First-principles data

Task: estimate the MACE-MPA-0 (machine-learned potential) result for ZrSnS4 in Imma.
Answer: shear modulus (Hill average) 22.74 GPa and Young's modulus (Hill average) 57.28 GPa

Task: estimate the r2SCAN meta-GGA result for In2GaAl2As5 in R3m.
Answer: energy of formation -0.47 eV per atom

Task: estimate the r2SCAN meta-GGA result for CrB-type calcium monosilicide in Cmcm (remark: doubtful).
Answer: mean Fermi velocity 3.609 10⁵ m/s

Q: What does PET-OMat-S (machine-learned potential) give for NbAl in P-6m2?
A: The lowest optical phonon at the zone centre (negative if imaginary) is 204.0 cm⁻¹.

Q: What does DFT-LDA give for Pd2InSb in Pmma?
A: The volume is 19.6 Å³ per atom.

Q: What does MACE-MPA-0 (machine-learned potential) give for Co2NiSi6 in I4/mmm (remark: without LO-TO splitting)?
A: The top optical phonon is 366 cm⁻¹.

Task: estimate the PET-OMat-S (machine-learned potential) result for MnFe in P4/mmm (-4.5% biaxial strain parallel to (100)).
Answer: volume 10.2 Å³ per atom

Task: estimate the DFT (PBEsol) result for HfVO4 in Pc (-1% biaxial strain in the (001) plane).
Answer: volume 10.3 Å³ per atom

Task: estimate the DFT (PBE) result for PtSeTe in P3m1 (external pressure of 1.5 GPa).
Answer: calculated band gap 0.00 eV

Task: estimate the WC result for AuIn2 in Fm-3m.
Answer: density of states within about 0.2 eV of the Fermi level 0.349 states/eV per atom and mean Fermi velocity 11.36 10⁵ m/s

Task: estimate the DFT (PBEsol) result for In3CuSn2 in Immm (using the Ag3CuSn2 cell parameters).
Answer: calculated band gap 0.00 eV

Task: estimate the DFT (PBE) result for BaSr2Hf3O9 in Cmmm (using the BaSr2Ti3O9 cell parameters).
Answer: mean electron mass 0.43 electron masses

Task: estimate the DFT (PBE) result for NbW2Ta in P2/m (-2.4% biaxial strain in the (001) plane, other dimensions held).
Answer: density of states within about 0.2 eV of the Fermi level 0.648 states/eV per atom, mean Fermi velocity 6.087 10⁵ m/s and mean in-plane stress, positive in tension -14.40 GPa

Task: estimate the rev-vdW-DF2 result for ordered MoSe0.5Te1.5 in P21/m (strained +3.38% in shear between [001] and [010]).
Answer: density of states within about 0.4 eV of the Fermi level 0.367 states/eV per atom, energy relative to the unstrained cell 1.681 meV/atom and shear stress 0.636 GPa

Q: What does DFT (PBEsol) give for MnFePtCo5 in Pmmm (uniaxially strained by -2.4% along [001]) (remark: doubtful)?
A: The net moment is 1.45 μB per atom.

Task: estimate the DFT-LDA result for ordered NiGe0.25Si0.75 in R3.
Answer: volume 11.2 Å³ per atom

Q: What does PET-OMat-S (machine-learned potential) give for vanadium(III) nitride in P63/mmc ((0001) plane strained biaxially by -3%, remaining dimensions unchanged)?
A: The energy relative to the unstrained cell is 37.27 meV/atom and the mean in-plane stress, positive in tension is -24.56 GPa.

Task: estimate the DFT (PBEsol) result for hcp copper (external pressure of 3 GPa).
Answer: density of states within about 0.2 eV of the Fermi level 0.319 states/eV per atom

Task: estimate the DFT (PBEsol) result for Rb4AgFeF8 in C2/m (uniaxially strained by -1% along [010]) (remark: not the ground state).
Answer: largest spin moment on one atom 3.700 μB, energy relative to the unstrained cell 0.402 meV/atom and uniaxial stress, positive in tension -0.683 GPa

Q: What does SevenNet-l3i5+D3(BJ) (machine-learned potential) give for AuTeI in P21/c (-1.5% biaxial strain parallel to (010)) (remark: doubtful: it relaxed to a cell whose proportions differ from the given one's by over 8%)?
A: The volume is 30.0 Å³ per atom.
As measured, unstrained AuTeI (P21/c) has a volume of 32.36 Å³/atom (diffraction).

Q: What does DFT (PBE) give for ordered Sn0.5Ge0.5Te in Cm?
A: The volume is 30.6 Å³ per atom.

Task: estimate the DFT-LDA result for WMoS4 in P-6m2.
Answer: volume 17.0 Å³ per atom

Q: What does MACE-MPA-0 (machine-learned potential) give for PtSc2SnO6 in P-6m2 (remark: without LO-TO splitting)?
A: The top optical phonon is 567 cm⁻¹.

Task: estimate the DFT (PBEsol) result for CuGaAl in Pmmm.
Answer: energy of formation -0.01 eV per atom